## 1T-PdTe₂, -3% [11-20] uniaxial strain
WC results
calculated band gap: 0.00 eV
expt.: unstrained PdTe2 (P-3m1): band gap 0 eV (a metal, no gap)

## rock-salt SrS
GW (G₀W₀@PBE) results
calculated band gap: 3.89 eV
expt.: band gap 4.3 eV (rock salt, indirect)

## NaBi (P4/mmm, No. 123)
LDA results
calculated band gap: 0.00 eV
expt.: band gap 0 eV (L1_0, a metal, no gap)

## zinc-blende CdTe (F-43m), -3% uniaxial strain along [001]
PBE0@PBE results
calculated band gap: 2.09 eV
expt.: unstrained CdTe (F-43m): band gap 1.5 eV (bulk)

## In2AlNAs2 (I-4m2)
SCAN results
calculated band gap: 0.00 eV

## HfSiO₄ (I4₁/amd, No. 141), at 6 gigapascals
GGA-PBEsol results
calculated band gap: 5.59 eV
expt.: HfSiO4 (amorphous) at ambient pressure: band gap 6.0 eV

## wurtzite Si₀.₅Ge₀.₅ (P6₃mc, No. 186), (0001) biaxial strain, ε = +3.6%
r²SCAN results
remark: doubtful: the gap is so narrow that the bands may be crossed or inverted
calculated band gap: 0.14 eV
expt.: Si0.5Ge0.5 (alloy, amorphous): optical gap 1.45 eV (film, hydrogenated a-Si,Ge:H, about 50 at.% Ge, glow discharge, Tauc plot)

## zinc-blende AlAs, -2% [111] uniaxial strain
LDA results
calculated band gap: 1.33 eV
expt.: unstrained AlAs (F-43m): band gap 2.17 eV (300 K)